DFT results

| formula | space group | system | theory | remark | result | observed |
|---|---|---|---|---|---|---|
| Hf2 N2 O1 | C2/m, monoclinic | - | DFT-PBEsol | - | formation energy -2.34 eV per atom | - |
| Nb1 Re1 S4 | - | 2D sheet, under an in-plane biaxial strain of +2.4% | DFT (r2SCAN) | - | electron affinity 4.97 eV | - |
| Ga1 Ge1 Mn1 | P4/nmm, tetragonal | under biaxial strain of +1% in the (100) plane | DFT-PBE | doubtful | spin polarisation near the Fermi level -3.31 % | - |
| Co4 Ti1 W1 | F-43m, cubic | +2.25% biaxial (111) strain at constant perpendicular cell length | DFT-PBE | - | density of states within about 0.2 eV of the Fermi level 1.658 states/eV per atom; spin polarisation near the Fermi level -21.33 %; largest spin moment on one atom 0.666 μB; energy relative to the unstrained cell 19.36 meV/atom; mean in-plane stress, positive in tension 11.02 GPa | - |
| Al2 Cu1 Ni1 | P4/mmm, tetragonal | +3% strain applied along the [001] axis | PET-OMat-S (machine-learned potential) | without LO-TO splitting | highest zone-center phonon frequency 328 cm⁻¹ | - |
| Cu1 P1 Zr1 | P-62m, hexagonal | - | SevenNet-l3i5 (machine-learned potential) | - | volume 15.2 Å³ per atom | - |
| Co3 Fe4 Pd1 | Im-3m, cubic | - | EAM (force field) | - | volume 11.8 Å³ per atom | - |
| Si2N2O | Cmc21 | +3% biaxial strain in the (001) plane | MACE-MPA-0 (machine-learned potential) | without LO-TO splitting | highest zone-center phonon frequency 963 cm⁻¹ | - |
| C1 N1 Ti2 | R-3m, rhombohedral | under biaxial strain of +2.25% in the (0001) plane | PET-OMat-S (machine-learned potential) | - | volume 10.2 Å³ per atom | - |
| Pb2Ir2O5 | P4/mmm | - | DFT-PBEsol | - | formation energy -0.61 eV per atom | - |
| GaB5N4As2 | P3m1 | at 4 GPa | GFN1-xTB (tight binding) | - | volume 10.2 Å³ per atom | - |
| SiO2 (silicon(IV) oxide) | P6_222, hexagonal | under biaxial strain of -1% in the (10-10) plane | HSE06@PBE | - | calculated smallest direct gap 7.780 eV | unstrained SiO2 (P42/mnm): optical gap = 8.75 eV (single crystal, 290 K, optical absorption threshold) |
| trigonal GST147 | - | under biaxial strain of +2% in the (0001) plane | rev-vdW-DF2 | doubtful: the gap is so narrow that the bands may be crossed or inverted | calculated band gap 0.04 eV | GeSb4Te7 (amorphous): optical gap = 0.5 eV (film, optical transmission) |
| Ba1 Ca1 O6 Ti2 | P4mm, tetragonal | under biaxial strain of +3% in the (001) plane | MACE-MPA-0 (machine-learned potential) | - | volume 12.8 Å³ per atom | - |
| cubic KPbCl3 | - | - | DFT-PBE | - | formation energy -1.45 eV per atom | - |
| I2 Mo1 P2 W1 | Pmc2_1, orthorhombic | under biaxial strain of -1.5% in the (010) plane | r2SCAN+D3(BJ) | - | density of states within about 0.4 eV of the Fermi level 0.563 states/eV per atom; energy relative to the unstrained cell 6.746 meV/atom; mean in-plane stress, positive in tension -3.017 GPa | - |
| Mo1 S4 W1 | - | 2D sheet, under an in-plane biaxial strain of +1% | hybrid DFT (HSE06) | - | calculated band gap 2.25 eV | - |
| Cd6 S2 Se1 Te3 | Cm, monoclinic | under biaxial strain of -1% in the (001) plane | DFT (LDA) | - | mean electron effective mass 0.06 electron masses | - |
| PbFCl | F-43m | - | HSE06@PBE | - | calculated band gap 4.77 eV | PbFCl (P4/nmm): band gap = 5.2 eV (single crystal, reflection spectroscopy) |
| Se1 Te2 Zn3 | P3m1, trigonal | - | DFT (LDA) | - | calculated smallest direct gap 0.332 eV | - |
| FePtB | Cm | - | DFT-PBE | - | formation energy -0.11 eV per atom | - |
| Nb1 Re1 S6 W1 | - | 2D sheet, uniaxial strain of +0.5% in the sheet plane, transverse to the shortest primitive vector | DFT-PBE | - | calculated band gap 1.28 eV | - |
| MnTe (manganese monotelluride) | I-4m2, tetragonal | under 1.5 GPa pressure | DFT (r2SCAN) | - | largest spin moment on one atom 4.237 μB | MnTe (NiAs type, P63/mmc) at ambient pressure: ordered moment = 5 μB (for Mn) |
| Mn1 Zn3 | Pm-3m, cubic | at the lattice parameters of MnNi3 | PW91 | - | net magnetic moment 0.43 μB per atom | - |
| Sn3N4 (tritin tetranitride) | P31c, trigonal | - | DFT (r2SCAN) | - | shear modulus (Hill average) 48.35 GPa; Young's modulus (Hill average) 128.6 GPa; elastic constant C11 193.5 GPa; elastic constant C12 96.24 GPa; elastic constant C13 89.15 GPa | Sn3N4 (γ, spinel, Fd-3m): shear modulus = 64 GPa (nanoindentation) |
| zabuyelite (dilithium carbonate) | - | - | HSE06@PBE | - | calculated smallest direct gap 7.393 eV | optical gap = 7.5 eV (roughly, between 7.1 and 7.6 eV by the onset's assumed shape, at 295 K, by reflection electron energy loss spectroscopy) |
| mullite-type Bi2Al4O9 | - | under biaxial strain of +2% in the (001) plane | DFT-PBEsol | - | longest distance from O to its first shell of neighbours 2.158 Å; strain normal to the (001) plane -0.919 % | - |
| Ge1 O7 Sn1 Y2 | Cm, monoclinic | under biaxial strain of -2.25% in the (010) plane | LAK | - | calculated smallest direct gap 4.166 eV | - |
| MoSe2 | - | sheet | DFT-PBEsol | - | electron affinity 3.93 eV | - |
| In1 Na1 O1 | P4/mmm, tetragonal | under biaxial strain of +2.4% in the (001) plane | PET-OMAD-S (machine-learned potential) | - | energy relative to the unstrained cell 5.317 meV/atom; mean in-plane stress, positive in tension 1.992 GPa | - |
| Eu2 Mg1 O3 | Immm, orthorhombic | under biaxial strain of -1.6% in the (010) plane | DFT-PBEsol | - | lattice constant a 3.230 Å; lattice constant b 4.901 Å; lattice constant c 10.07 Å; density 7.838 g/cm³; mean distance to the nearest neighbour 2.250 Å; shortest distance from Eu to its first shell of neighbours 2.350 Å | - |
| LaGaO3 (lanthanum gallium oxide) | Imma, orthorhombic | under biaxial strain of -2.4% in the (010) plane | DFT-PBEsol | - | energy relative to the unstrained cell 14.51 meV/atom; mean in-plane stress, positive in tension -8.140 GPa | - |